DFT results

crystal  space group  functional  result  measured
Cs2GaAlTe4  I-42m  HSE06  computed smallest direct band-gap energy E$_{g}$,dir 2.48 eV; computed band gap in the presence of spin-orbit coupling 1.79 eV  -
β-GaS  P6$_{3}$/mmc  HSE06  computed smallest direct band-gap energy E$_{g}$,dir 2.61 eV; computed band gap in the presence of spin-orbit coupling 2.30 eV  smallest direct gap 2.8 eV (298 K, approximate one-photon absorption edge), band gap 2.5 eV
La$_{2}$GaIrO$_{6}$  P2$_{1}$/c  HSE06  computed smallest direct band-gap energy E$_{g}$,dir 3.15 eV; computed band gap in the presence of spin-orbit coupling 2.99 eV  -
ordered ReSe1.5S0.5  P-1, No. 2  HSE06  computed smallest direct band-gap energy E$_{g}$,dir 1.89 eV; computed band gap in the presence of spin-orbit coupling 1.62 eV  -
MgAl$_{2}$O$_{4}$  I4$_{1}$/amd  HSE06  computed smallest direct band-gap energy E$_{g}$,dir 6.73 eV  -
NaNbN2  Pna21  HSE06  computed smallest direct band-gap energy E$_{g}$,dir 3.57 eV  -
CsNaSbClF$_{6}$  Cmc2$_{1}$  HSE06  computed smallest direct band-gap energy E$_{g}$,dir 5.46 eV; computed band gap in the presence of spin-orbit coupling 5.44 eV  -
KAgS  Cmcm  HSE06  computed smallest direct band-gap energy E$_{g}$,dir 3.58 eV; computed band gap in the presence of spin-orbit coupling 3.11 eV  -
NaBaTiTaO$_{6}$  F$\bar{4}$3m  HSE06  computed smallest direct band-gap energy E$_{g}$,dir 3.37 eV; crystallographic density D$_{x}$ 6.50 g/cc; energy relative to competing phases 24 meV/atom  -
BiGaS$_{3}$  P$\bar{3}$m1  HSE06  computed smallest direct band-gap energy E$_{g}$,dir 1.01 eV  -
Ba4Sr5Mn8GeO27  R-3m  HSE06  computed smallest direct band-gap energy E$_{g}$,dir 3.80 eV  -
BiO$_{2}$  C2/c  HSE06  computed smallest direct band-gap energy E$_{g}$,dir 2.42 eV  band gap 2.0 eV (powder)